In the lab, unstrained ZrW2 (Fd-3m) shows a volume of 18.51 Å³/atom (diffraction).
Task: estimate the EAM (force field) result for ZrW2 in Fd-3m (-1.2% biaxial strain in the (001) plane).
Answer: volume 18 Å³ per atom

Task: estimate the r2SCAN result for HfO$_{4}$Zr in Pmn2$_{1}$.
Answer: volume 13 Å³ per atom

Task: estimate the GFN1-xTB (tight binding) result for Mo$_{3}$S$_{3}$Se$_{5}$W in P3m1 ((0001) biaxial strain, ε = -2.4%) (remark: doubtful: it relaxed to a cell whose proportions differ from the given one's by over 8%).
Answer: volume 18 Å³ per atom

Q: What does MACE-MPA-0 (machine-learned potential) give for Co2Ni5Al7 in P2/m (+2.4% biaxial strain in the (010) plane)?
A: The volume is 12 Å³ per atom.

Task: estimate the LDA result for zinc-blende AlP in F$\bar{4}$3m (uniaxially strained by -0.75% along [001]).
Answer: volume 20 Å³ per atom

Task: estimate the PBE result for BaFe$_{2}$O$_{6}$Pb in P4/mmm ((001) biaxial strain, ε = -0.8%).
Answer: volume 12 Å³ per atom

Q: What does PET-OMat-S (machine-learned potential) give for NaBiTe2 in P4/mmm?
A: The volume is 32 Å³ per atom.

As measured, unstrained LiO4Ti2 (Fd-3m) has a volume of 10.55 Å³/atom (diffraction).
Task: estimate the PBEsol result for spinel LiO$_{4}$Ti$_{2}$ in Fd$\bar{3}$m ((001) biaxial strain, ε = +3%).
Answer: volume 11 Å³ per atom

Q: What does Stillinger-Weber (force field) give for HgSeTeZn in Pmm2?
A: The volume is 28 Å³ per atom.

Task: estimate the PET-OMat-S (machine-learned potential) result for ScTiN2 in P4mm.
Answer: volume 11 Å³ per atom

Task: estimate the BLYP result for Sn2GeSeTe2 in P-3m1 (+1.6% biaxial strain in the (0001) plane).
Answer: volume 33 Å³ per atom

Q: What does PBEsol give for Mg$_{3}$O$_{4}$Zn in Cmmm ((001) biaxial strain, ε = -3%)?
A: The volume is 9 Å³ per atom.

Q: What does MACE-MPA-0 (machine-learned potential) give for HfTi3Se5O3 in Pmm2 (at 3 GPa)?
A: The volume is 19 Å³ per atom.

Q: What does PBEsol give for MgMo in Pm$\bar{3}$m?
A: The volume is 17 Å³ per atom.

Task: estimate the GFN1-xTB (tight binding) result for CGe$_{2}$Si in P3m1 (under 1 GPa pressure).
Answer: volume 18 Å³ per atom

Measurements on SbTi3 (Pm-3n) find a volume of 17.76 Å³/atom (diffraction).
Task: estimate the PBEsol result for A15 SbTi$_{3}$.
Answer: volume 17 Å³ per atom

Task: estimate the LDA result for AlAs$_{2}$Bi$_{2}$GaIn$_{2}$ in Pmm2.
Answer: volume 29 Å³ per atom

Task: estimate the PBEsol result for Al$_{2}$Ga$_{3}$InN$_{6}$ in Cm ((010) biaxial strain, ε = +1.5%).
Answer: volume 12 Å³ per atom

Q: What does PBEsol give for AgAl$_{4}$Cu in P4/mmm?
A: The volume is 17 Å³ per atom.

Q: What does PET-OMAD-S+D3(BJ) (machine-learned potential) give for HfSSe in P3m1 (+1.5% biaxial strain in the (0001) plane)?
A: The volume is 22 Å³ per atom.

Task: estimate the PBE+U result for Fe$_{2}$Li$_{5}$Ni$_{5}$O$_{12}$ in C2.
Answer: volume 9 Å³ per atom

Task: estimate the PBEsol result for CGe$_{2}$Sn$_{3}$ in I$\bar{4}$m2 (uniaxially strained by +3% along [110]).
Answer: volume 24 Å³ per atom

Task: estimate the PBE+D3(BJ) result for BiS$_{4}$Ta in P2/m.
Answer: volume 23 Å³ per atom

Task: estimate the MACE-MPA-0 (machine-learned potential) result for GaSb-I (uniaxially strained by +2% along [111]).
Answer: volume 30 Å³ per atom